SevenNet-0 (machine-learned potential) predicts that NbMoO5 (space group Amm2) (-1.5% uniaxial strain along [001]) has a ΔE vs. the undeformed cell of 1.933 meV/atom and a uniaxial stress (tension positive) of -2.913 GPa.

GGA-PBE predicts that NiCo₃Si₈ (space group Cmmm) (+2% biaxial strain in the (010) plane) has an average DOS within approximately ±0.4 eV of the Fermi level of 0.281 states/eV per atom, a ΔE vs. the undeformed cell of 6.440 meV/atom and a half-trace of the in-plane stress tensor (compression negative) of 4.035 GPa.

In experiments on La (Fm-3m), the volume is 37.13 Å³/atom (diffraction). LDA predicts that hexagonal close-packed lanthanum has a V/N of 32.6 Å³/atom.

GGA-PBE predicts that BaSc2TiO6 (space group Imm2) has a conduction-band effective mass of 3.45 mₑ.

r²SCAN gives a nanosheet of Sb₂Ge₃O₉ (+1.5% uniaxial strain in its plane, at right angles to a shortest lattice vector) a conduction-band effective mass of 5.23 mₑ.

In the lab, KNbO3 (orthorhombic perovskite, Amm2) shows a formation enthalpy of -1336 kJ/mol (powder, 298 K, oxide melt solution calorimetry with thermochemical cycle). GGA-PBE gives rhombohedral KNbO3 (space group R3m) a formation enthalpy of -2.56 eV per atom.

PBE+U gives Cr₃Pr₂Li₂O₁₀ (space group C2/m) a formation enthalpy of -2.60 eV per atom.

GGA-PBE gives Ge₉C (space group Imm2) a formation enthalpy of 0.22 eV per atom.

PBE+D3(BJ) gives Sn₅MgO₆ (space group Cm) a hole effective mass (harmonic mean over directions) of 0.875 mₑ.

PET-OMat-S (machine-learned potential) gives CoPdB₂ (space group P2₁/m) a lowest ω_opt(Γ) (< 0 if imaginary) of 107.3 1/cm.

LDA predicts that VBiCa₃O₇ (space group I4mm) (remark: doubtful: it includes the strain energy of another functional's geometry) has a formation enthalpy of -2.36 eV per atom.

GGA-PBE predicts that BiAlSc₂O₆ (space group R3) has a conduction-band effective mass of 0.89 mₑ.